In experiments on ZnV2O6 (C2), the volume is 11.07 Å³/atom (diffraction). We ran r²SCAN+U on brannerite-type ZnV2O6 and found that its volume is 11.1 Å3/atom. We ran the RPA on formation and cohesion (on r²SCAN's orbitals) on ScZr2Ni (Cmcm, No. 63) (remark: from hcp Zr) and found that its compound formation energy from RPA total energies is -0.21 eV/atom. When Zr3WN6 (Ia-3, No. 206) is calculated with r²SCAN, without spin-orbit coupling, over all directions, the electron band mass is 0.77 m₀. When GeV2O6 (P-1, No. 2) is calculated with r²SCAN+U, the D_calc is 4.83 g/cm³ and the decomposition energy (negative if stable) is 61 meV atom⁻¹. In the lab, Bi2Se3 (R-3m) shows a formation enthalpy of -33.45 kcal/mol (298 K, thermochemical measurement). When orthorhombic Bi2Se3 is calculated with r²SCAN+rVV10, the ΔE_f is -0.43 eV/atom. When the (11-20) surface of BaZnOSe (P63mc) is calculated with r²SCAN, the surface energy is 0.48 J m-2. We ran HSE06 on Zn24Ga23AlO24N24 (Cm, No. 8) and found that its calculated E_gap is 1.82 eV. When CdZn2Se3 (Cc, No. 9) is calculated with r²SCAN+rVV10, the ΔE_f is -0.79 eV/atom. When Sr3NiZn2 (Pnma) is calculated with r²SCAN (remark: the magnetic order is undecided), the net spin moment is 0.04 μB/atom. We ran HSE06 on wurtzite-derived Zn3MoN4 and found that its calculated minimum vertical gap between the valence and conduction bands is 3.56 eV and its calculated band-gap energy (incl. SOC) is 3.29 eV. When Ni2Ir13 (P-1, No. 2) is calculated with r²SCAN, the ΔE_f is 0.01 eV/atom. We ran r²SCAN on Mg2IrAl3 (P63/mmc, No. 194) and found that its ΔE_f is -0.48 eV/atom.